Computed values

Within PBEsol, tetragonal K5NaAu2O2 in I4/mmm, tetragonal is found to have a V/N of 26.4 Å³ per atom.

FePd in P63/mmc was studied in MEAM (force field), where its V/N equals 13.6 Å³ per atom.

Within PET-OMat-S (machine-learned potential), orthorhombic bismuth trisulfide is found to have a V/N of 26.4 Å³ per atom. As measured, it has a volume of 25.35 Å³/atom (diffraction).

Within PET-OMat-S (machine-learned potential), monoclinic PdNiSi2 in P21/m, monoclinic is found to have a V/N of 13.6 Å³ per atom.

orthorhombic WPtNi in Imm2, orthorhombic was studied in PET-OMat-S (machine-learned potential), where its V/N equals 14.0 Å³ per atom.

Within MACE-MPA-0 (machine-learned potential), Fe4Ni in I4/m is found to have a V/N of 11.8 Å³ per atom.

Within PBEsol, monoclinic RhCo in C2/m, monoclinic is found to have a V/N of 12.2 Å³ per atom.

orthorhombic Ru2CoNi3Al6 in Cmmm, orthorhombic was studied in SevenNet-l3i5 (machine-learned potential), where its V/N equals 12.6 Å³ per atom.

trigonal InGa2Al3P6 in P31m, trigonal was studied in GFN1-xTB (tight binding), where its V/N equals 22.4 Å³ per atom.

Within PET-OMAD-S (machine-learned potential), orthorhombic PtPdSi2 in Pmc21, orthorhombic is found to have a V/N of 14.7 Å³ per atom.

monoclinic Ru3Ga4 in C2/m, monoclinic was studied in MACE-MPA-0 (machine-learned potential), where its V/N equals 17.8 Å³ per atom.

Within MACE-MPA-0 (machine-learned potential), rhombohedral LiCd in R-3m, rhombohedral is found to have a V/N of 19.7 Å³ per atom.

Within PBEsol, tetragonal Co2Ni2AlIn3 in I4mm, tetragonal is found to have a V/N of 14.0 Å³ per atom.

Within PBEsol, tetragonal Cu2TlSe2 in I4/mmm, tetragonal is found to have a V/N of 20.2 Å³ per atom.

YVO4 in I41/amd was studied in PET-OMAD-S (machine-learned potential), where its V/N equals 13.1 Å³ per atom. As measured, YVO4 (I41/amd) has a volume of 13.28 Å³/atom (diffraction).

Within LDA, monoclinic HfPtSSe3 in Pm, monoclinic is found to have a V/N of 20.8 Å³ per atom.

Within PBEsol, L12 Ni3Pt in Pm-3m is found to have a V/N of 11.7 Å³ per atom.

tetragonal ZnCdHg2S4 in P-42m, tetragonal was studied in PBE, where its V/N equals 24.9 Å³ per atom.

Within MACE-MPA-0 (machine-learned potential), WNi4 in I4/m is found to have a V/N of 11.8 Å³ per atom. Measurements on WNi4 (I4/m) find a volume of 11.67 Å³/atom (diffraction).

Within MACE-MPA-0+D3(BJ) (machine-learned potential), monoclinic InGa5Al2P6Sb2 in Pm, monoclinic is found to have a V/N of 22.6 Å³ per atom.

Ga4AlP5 in Imm2 was studied in PBE, where its V/N equals 20.8 Å³ per atom.

Within r²SCAN, InGaS3 in C2/m is found to have a V/N of 21.8 Å³ per atom.

monoclinic Na3In2CoO6 in C2/m, monoclinic was studied in PBEsol, where its V/N equals 11.4 Å³ per atom.

La2Zr2O7 in Fd-3m was studied in PBEsol, where its V/N equals 14.1 Å³ per atom. In the lab, La2Zr2O7 (Fd-3m) shows a volume of 14.35 Å³/atom (diffraction).